DFT results

PET-OMat-S (machine-learned potential) predicts that cubic Mg2AuGe in F-43m has a wavenumber of the lowest-lying optical phonon at the Brillouin zone centre (negative if imaginary) of 56.11 cm⁻¹.

GGA-PBEsol gives Ta2O5 in Cmmm (+2% uniaxial strain along [010]) a wavenumber of the lowest-lying optical phonon at the Brillouin zone centre (negative if imaginary) of 37.89 cm⁻¹.

GGA-PBE predicts that orthorhombic Sc2InN3 in Immm has a wavenumber of the lowest-lying optical phonon at the Brillouin zone centre (negative if imaginary) of 129.3 cm⁻¹, an orientationally averaged electronic relative permittivity εr,∞ of 9.550 and a zero-frequency electronic refractive index (directional average) of 3.090.

SevenNet-l3i5 (machine-learned potential) predicts that SnSi2Ge3 in Imm2 (-1% uniaxial strain along [010]) has a wavenumber of the lowest-lying optical phonon at the Brillouin zone centre (negative if imaginary) of 74.09 cm⁻¹.

PET-OMAD-S (machine-learned potential) predicts that orthorhombic ZrTa3Si4 in Pmm2 has a wavenumber of the lowest-lying optical phonon at the Brillouin zone centre (negative if imaginary) of 22.03 cm⁻¹.

MACE-MPA-0+D3(BJ) (machine-learned potential) gives rhombohedral CsCdP3O6 in R3 a wavenumber of the lowest-lying optical phonon at the Brillouin zone centre (negative if imaginary) of 64.09 cm⁻¹.

rev-vdW-DF2 gives trigonal ZrSSe in P3m1 a wavenumber of the lowest-lying optical phonon at the Brillouin zone centre (negative if imaginary) of 114.7 cm⁻¹.

PET-OMat-S (machine-learned potential) predicts that monoclinic Ga4Al2PAs5 in Cm has a wavenumber of the lowest-lying optical phonon at the Brillouin zone centre (negative if imaginary) of 55.27 cm⁻¹.

GGA-PBEsol gives 2H-SiC in P63mc (+1.2% uniaxial strain along [1-100]) a wavenumber of the lowest-lying optical phonon at the Brillouin zone centre (negative if imaginary) of 252.4 cm⁻¹ and an orientationally averaged electronic relative permittivity εr,∞ of 7.178. In experiments on unstrained SiC (P63mc), the electronic permittivity is 6.84 (along c, long-wavelength limit of Cauchy fit to measured indices).

LDA predicts that KRbSn2O3 in R-3m (+0.8% biaxial strain in the (0001) plane) has a wavenumber of the lowest-lying optical phonon at the Brillouin zone centre (negative if imaginary) of -89.68 cm⁻¹.

MACE-MPA-0 (machine-learned potential) predicts that trigonal EuSnN2 in P3m1 has a wavenumber of the lowest-lying optical phonon at the Brillouin zone centre (negative if imaginary) of 67.77 cm⁻¹.

PET-OMat-S (machine-learned potential) gives trigonal Pd4Au3Ag2Sn3 in P-3m1 a wavenumber of the lowest-lying optical phonon at the Brillouin zone centre (negative if imaginary) of 23.25 cm⁻¹.

GGA-PBEsol predicts that tetragonal PbTiO3 in P4mm (+2.4% biaxial strain in the (001) plane) (remark: doubtful) has a wavenumber of the lowest-lying optical phonon at the Brillouin zone centre (negative if imaginary) of -50.71 cm⁻¹.

Stillinger-Weber (force field) predicts that monoclinic Hg10SSe8Te in Cm has a wavenumber of the lowest-lying optical phonon at the Brillouin zone centre (negative if imaginary) of 34.01 cm⁻¹.

RPBE gives NbRu2Pt in Fm-3m a wavenumber of the lowest-lying optical phonon at the Brillouin zone centre (negative if imaginary) of 97.10 cm⁻¹.

MACE-MPA-0 (machine-learned potential) gives tetragonal sodium yttrium oxide in I4_1/amd a wavenumber of the lowest-lying optical phonon at the Brillouin zone centre (negative if imaginary) of 85.18 cm⁻¹.

PET-OMat-S (machine-learned potential) predicts that orthorhombic CdZnAs4 in F222 has a wavenumber of the lowest-lying optical phonon at the Brillouin zone centre (negative if imaginary) of 44.06 cm⁻¹.

r²SCAN gives hexagonal Ru3Ni in P-6m2 (biaxial ε∥ = +3%, (0001) plane) a wavenumber of the lowest-lying optical phonon at the Brillouin zone centre (negative if imaginary) of 126.5 cm⁻¹.

MACE-MPA-0 (machine-learned potential) gives La4O3S3 in P2/m a wavenumber of the lowest-lying optical phonon at the Brillouin zone centre (negative if imaginary) of -123.2 cm⁻¹.

PBE+D3(BJ) predicts that trigonal TiSnS4 in P-3m1 (biaxial ε∥ = +0.8%, (0001) plane) has a wavenumber of the lowest-lying optical phonon at the Brillouin zone centre (negative if imaginary) of 30.19 cm⁻¹.

MACE-MPA-0 (machine-learned potential) predicts that trigonal Al2NP in P3m1 (-2.25% biaxial strain parallel to (10-10), zero out-of-plane strain) has a wavenumber of the lowest-lying optical phonon at the Brillouin zone centre (negative if imaginary) of 158.0 cm⁻¹.

PET-OMat-S (machine-learned potential) gives monoclinic PtPdGe2 in P2_1/m a wavenumber of the lowest-lying optical phonon at the Brillouin zone centre (negative if imaginary) of 60.21 cm⁻¹.

PBE+D3(BJ) gives a sheet of GaS (+1% uniaxial strain in its plane, at right angles to a shortest lattice vector) a wavenumber of the lowest-lying optical phonon at the Brillouin zone centre (negative if imaginary) of 70.17 cm⁻¹.

GGA-PBE gives SrCuN in P63/mmc a wavenumber of the lowest-lying optical phonon at the Brillouin zone centre (negative if imaginary) of 95.96 cm⁻¹.

PET-OMat-S (machine-learned potential) predicts that cubic ScHfIr4 in F-43m has a wavenumber of the lowest-lying optical phonon at the Brillouin zone centre (negative if imaginary) of -72.34 cm⁻¹.

PET-OMat-S (machine-learned potential) gives cubic Mn3Ge in Pm-3m (same cell size and shape as Ni3Ge) a wavenumber of the lowest-lying optical phonon at the Brillouin zone centre (negative if imaginary) of 197.0 cm⁻¹.

EAM (force field) predicts that Mg3PdNi8 in P-4m2 has a wavenumber of the lowest-lying optical phonon at the Brillouin zone centre (negative if imaginary) of 97.96 cm⁻¹.

non-SCC DFTB (tight binding) predicts that trigonal C2Si in P3m1 (biaxial ε∥ = -1.2%, (0001) plane) has a wavenumber of the lowest-lying optical phonon at the Brillouin zone centre (negative if imaginary) of 253.4 cm⁻¹.

PET-MAD-S 1.6 (machine-learned potential) predicts that tetragonal Sc3InN4 in P4/mmm (ε_[100] = +2%, uniaxial) has a wavenumber of the lowest-lying optical phonon at the Brillouin zone centre (negative if imaginary) of 126.6 cm⁻¹.

WC gives cubic Li3Cu in Pm-3m a wavenumber of the lowest-lying optical phonon at the Brillouin zone centre (negative if imaginary) of 190.1 cm⁻¹.

GGA-PBE gives chalcopyrite copper aluminum sulfide in I-42d a wavenumber of the lowest-lying optical phonon at the Brillouin zone centre (negative if imaginary) of 79.40 cm⁻¹.

GGA-PBEsol predicts that a sheet of stannous oxide (in-plane strain: +2%, biaxial) has a wavenumber of the lowest-lying optical phonon at the Brillouin zone centre (negative if imaginary) of 103.3 cm⁻¹.